Calculated properties

1. TlScTe$_2$ (space group P4/mmm): PBE (remark: without LO-TO splitting) highest Γ-point phonon frequency 99 cm-1
2. SrAl2HfO6 (space group I-42m): SevenNet-l3i5 (machine-learned potential) (remark: without LO-TO splitting) highest Γ-point phonon frequency 729 cm-1
3. CsCl-type AlCo: MACE-MPA-0 (machine-learned potential) (remark: without LO-TO splitting) highest Γ-point phonon frequency 289 cm-1
4. rock-salt NbC (space group Fm-3m), at 4.5 GPa: optB88-vdW (remark: without LO-TO splitting) highest Γ-point phonon frequency 535 cm-1 [expt.: NbC (Fm-3m) at ambient pressure: zone-centre TO phonon = 17 THz (zone-centre optical mode, TO and LO not distinguished)]
5. Sn$_3$C$_3$Si$_2$ (space group P3m1): PET-MAD-S 1.6 (machine-learned potential) (remark: without LO-TO splitting) highest Γ-point phonon frequency 643 cm-1
6. Mo$_2$SSe$_3$, 2D slab, +2% uniaxial strain along a shortest lattice vector: GFN1-xTB (tight binding) (remark: without LO-TO splitting) highest Γ-point phonon frequency 352 cm-1
7. AlBNAs (space group P-6m2): PBE+D3(BJ) (remark: without LO-TO splitting) highest Γ-point phonon frequency 949 cm-1
8. 2H-WSSe (space group P6$_3$mc): PET-MAD-S 1.6+D3(BJ) (machine-learned potential) (remark: without LO-TO splitting) highest Γ-point phonon frequency 415 cm-1 [expt.: WSSe (Janus 2H-type monolayer, P3m1): highest zone-centre phonon = 423 cm⁻¹ (monolayer, 10 K, Raman)]
9. IrCo$_3$Si$_4$ (space group Pm): MACE-MPA-0 (machine-learned potential) (remark: without LO-TO splitting) highest Γ-point phonon frequency 416 cm-1
10. Hg3SSeTe (space group P3m1), on the lattice of Cd3SSeTe: Stillinger-Weber (force field) (remark: without LO-TO splitting) highest Γ-point phonon frequency 331 cm-1
11. SnHgSe$_2$ (space group Cm): PET-OMat-S+D3(BJ) (machine-learned potential) (remark: without LO-TO splitting) highest Γ-point phonon frequency 205 cm-1
12. Al2PAs (space group P3m1): PBEsol (remark: without LO-TO splitting) highest Γ-point phonon frequency 412 cm-1
13. Al$_4$P$_3$As (space group Cm): GFN1-xTB (tight binding) (remark: without LO-TO splitting) highest Γ-point phonon frequency 395 cm-1
14. AlGaN2 (space group P3m1): PET-OMat-S (machine-learned potential) (remark: without LO-TO splitting) highest Γ-point phonon frequency 687 cm-1
15. FePdB$_2$ (space group Imma): PET-OMat-S (machine-learned potential) (remark: without LO-TO splitting) highest Γ-point phonon frequency 730 cm-1
16. cubic zincblende AlN, on the lattice of GaN: PBE+D3(BJ)+SOC (remark: without LO-TO splitting) highest Γ-point phonon frequency 572 cm-1 [expt.: AlN (F-43m): highest zone-centre phonon = 646 cm⁻¹ (film, infrared spectroscopic ellipsometry)]
17. CuAsCl$_4$ (space group C2/m): PET-OMAD-S+D3(BJ) (machine-learned potential) (remark: without LO-TO splitting) highest Γ-point phonon frequency 285 cm-1
18. Zr$_6$C$_5$N (space group P-3m1): SevenNet-0 (machine-learned potential) (remark: without LO-TO splitting) highest Γ-point phonon frequency 651 cm-1
19. RuCoNiSi$_6$ (space group I4mm): PET-OMat-S (machine-learned potential) (remark: without LO-TO splitting) highest Γ-point phonon frequency 360 cm-1
20. P, 2D slab: vdW-DF-C09 (remark: without LO-TO splitting) highest Γ-point phonon frequency 463 cm-1
21. MgPbN$_2$ (space group P3m1), at 12 GPa: PW91 (remark: without LO-TO splitting) highest Γ-point phonon frequency 600 cm-1
22. SnO$_2$ (space group P4$_2$/nmc): PBEsol (remark: doubtful; without LO-TO splitting) highest Γ-point phonon frequency 703 cm-1 [expt.: SnO2 (rutile, P42/mnm): highest zone-centre phonon = 782 cm⁻¹ (single crystal, B2g)]
23. InB2AlN4 (space group P3m1): PET-OMAD-S (machine-learned potential) (remark: without LO-TO splitting) highest Γ-point phonon frequency 1139 cm-1
24. Zr$_2$NiAuIn (space group Cmmm): revPBE (remark: without LO-TO splitting) highest Γ-point phonon frequency 255 cm-1
25. MnPtPdNi (space group Pmmm): PET-OMat-S (machine-learned potential) (remark: without LO-TO splitting) highest Γ-point phonon frequency 233 cm-1
26. CoPd$_3$Si$_4$ (space group Pm): PET-OMat-S (machine-learned potential) (remark: without LO-TO splitting) highest Γ-point phonon frequency 400 cm-1
27. In$_2$WO$_6$ (space group P4$_2$/mnm): PET-MAD-S 1.6 (machine-learned potential) (remark: without LO-TO splitting) highest Γ-point phonon frequency 849 cm-1
28. GaS, 2D slab, +2.4% biaxial strain in its plane: PBE (remark: without LO-TO splitting) highest Γ-point phonon frequency 341 cm-1
29. L12 LuAl$_3$: PET-OMAD-S (machine-learned potential) (remark: without LO-TO splitting) highest Γ-point phonon frequency 256 cm-1
30. ilmenite NaSbO$_3$ (space group R-3), +2.4% biaxial strain in the (0001) plane, other dimensions held: PET-OMAD-S (machine-learned potential) (remark: without LO-TO splitting) highest Γ-point phonon frequency 603 cm-1
31. In$_2$PSb (space group P-4m2): MACE-MPA-0 (machine-learned potential) (remark: without LO-TO splitting) highest Γ-point phonon frequency 272 cm-1
32. ZrPtSi (space group Pnma), -3% biaxial strain in the (001) plane: MACE-MPA-0 (machine-learned potential) (remark: without LO-TO splitting) highest Γ-point phonon frequency 363 cm-1